| Formula | Space group | System | Theory | Volume [Å³/atom] | experimental value |
|---|---|---|---|---|---|
| GaAlTe₂Se | Cc | - | DFT (LDA) | 28.0 | - |
| MgZn₂S₃ | P-4m2 | - | PET-OMAD-S (machine-learned potential) | 20.3 | - |
| Zn₃Cu | P6₃/mmc | - | hybrid DFT (HSE06) | 13.7 | - |
| ZrNb₃C₂N₂ | P4/mmm | - | r2SCAN+SOC | 11.4 | - |
| SiGe | Imm2 | - | DFT (r2SCAN) | 22.5 | - |
| Cd₂GeSiAs₄ | I-4 | at 3 GPa | r2SCAN+SOC | 23.6 | - |
| Hf4Ta2Nb2Si3Ge | C2 | - | hybrid DFT (HSE06) | 17.9 | - |
| LaFeGe₃ | I4mm | -0.75% biaxial strain in the (001) plane | DFT (r2SCAN) | 18.6 | unstrained LaFeGe3 (I4mm): volume 19.01 Å³/atom (295 K, diffraction) |